Calculated properties

In the lab, C2 Co1 N2 S2 (C2/m) at ambient pressure shows a volume of 16.72 Å³/atom (300 K, diffraction). monoclinic C2 Co1 N2 S2 (C2/m, no. 12) (at 2 GPa) was studied in optB88-vdW+U, where its mean atomic volume equals 15 Å³/atom.
tetragonal Nb1 Ni1 V2 (P4/mmm, no. 123) was studied in MACE-MPA-0 (machine-learned potential), where its mean atomic volume equals 14 Å³/atom.
1T-PdSe2 (P-3m1) was studied in GGA-PBEsol, where its N(E) within ~0.2 eV of E_F equals 0.416 states/eV per atom and its average Fermi velocity equals 5.825 10⁵ m/s.
Within PET-OMat-S (machine-learned potential), tetragonal Hf1 Mo1 Sn1 (I4mm, no. 107) is found to have a min. optical phonon freq. at Γ (imag. as negative) of 143.3 cm⁻¹.
Within SevenNet-0 (machine-learned potential), Ca3Al2GaSi2TaO14 (C2) is found to have a mean atomic volume of 12 Å³/atom.
monoclinic Ag1 Cd1 Cu1 S2 Sn1 Te2 (C2, no. 5) was studied in mTASK, where its electron effective mass equals 0.12 m_e.
trigonal Be2 Li1 Na1 P2 (P-3m1, no. 164) was studied in HSE06, where its lattice constant a equals 3.642 angstrom, its lattice constant c equals 8.042 angstrom, its density equals 1.975 g/cm^3, its average distance from each atom to its closest neighbor equals 2.367 angstrom and its average distance from Na to its 12 nearest neighbors equals 3.069 angstrom.
tetragonal O4 Sc1 Ta1 (I-4m2, no. 119) was studied in GGA-PBEsol (remark: doubtful: two programs disagree under PBEsol), where its lattice contribution to the c-axis thermal conductivity at 300 K equals 4.242 W/m·K.
cubic Pt4 Sn1 Zr1 (F-43m, no. 216) was studied in MACE-MPA-0 (machine-learned potential), where its mean atomic volume equals 18 Å³/atom.
Within r²SCAN, trigonal Au1 La1 Mg1 P2 (P3m1, no. 156) is found to have a Debye characteristic temperature from elastic data of 303.3 K.
Within PET-MAD-S 1.6 (machine-learned potential), WZn (P21/m) is found to have a mean atomic volume of 15 Å³/atom.
tetragonal Ag2 O4 Si1 Zn1 (I-4, no. 82) was studied in GGA-PBEsol (remark: doubtful: the gap is so narrow that the bands may be inverted), where its electron effective mass equals 0.27 m_e.
Within r²SCAN, rhombohedral Ba1 Pb1 Te2 (R3m, no. 160) is found to have a ΔH_f of -1.2 eV atom⁻¹.
Er4PSb3 (Cmmm) was studied in PET-OMat-S (machine-learned potential), where its min. optical phonon freq. at Γ (imag. as negative) equals 55.93 cm⁻¹.
Within GGA-PBEsol, trigonal Ga1 O3 Sn1 (P-31m, no. 162) is found to have a bulk modulus B of 109 GPa.
Within r²SCAN, SnV2O6 (C2/c) (remark: without LO-TO splitting) is found to have a maximum zone-center phonon frequency (no LO-TO splitting) of 907 cm⁻¹.